Computed values

AlH3 in Pnnm by SCAN → theoretical energy band gap 3.7 eV; vs measured: AlH3 (R-3c): optical gap = 3.72 eV (powder, UV-vis diffuse reflectance absorption edge)
CdI2-type MgI2 in P-3m1, sheet, 2 layers by DFT-LDA (remark: doubtful: differences from other cells or methods may come from unequal k-meshes, smearings or other settings) → electron band mass 0.56 m_0